DFT results

| crystal | space group | case | method | remark | result | observed |
|---|---|---|---|---|---|---|
| Ga4N3As | #25 | - | GFN1-xTB (tight binding) | - | volume 15 Å³ per atom | - |
| BiSb3Se2Te4 | - | 2D form | GGA-PBEsol | - | computed smallest direct gap 0.942 eV | - |
| MoReSe4 | - | sheet, +2.25% uniaxial strain along a shortest lattice vector, other dimensions held | optB88-vdW | - | computed band gap 0.0 eV | - |
| W3Re | #166 | - | GGA-PBEsol | - | lattice constant a 8.864 Å; lattice constant c 2.723 Å; density 19.84 g/cm³; mean distance to the nearest neighbour 2.715 Å | - |
| ordered SnZr0.5Ti0.5O3 | #123 | under an applied pressure of 4 GPa | GGA-PBEsol | - | change in volume -2.143 % | - |
| cubic perovskite BaTiO3 | - | - | GGA-PBEsol | without LO-TO splitting | highest zone-center phonon 464 cm⁻¹ | BaTiO3 (tetragonal perovskite, P4mm): highest zone-centre phonon 520 cm⁻¹ (powder, 300 K, Raman spectroscopy) |
| Na2Nb3S6 | R32 | -1% uniaxial strain along [0001] | PET-MAD-S 1.6 (machine-learned potential) | - | energy relative to the unstrained cell 0.590 meV/atom; uniaxial stress, positive in tension -0.965 GPa | - |
| TiTaC2 | #59 | uniaxial strain ∥ [100]: +1.6% | MACE-MPA-0 (machine-learned potential) | - | lowest optical phonon at the zone centre (negative if imaginary) 116.9 cm⁻¹ | - |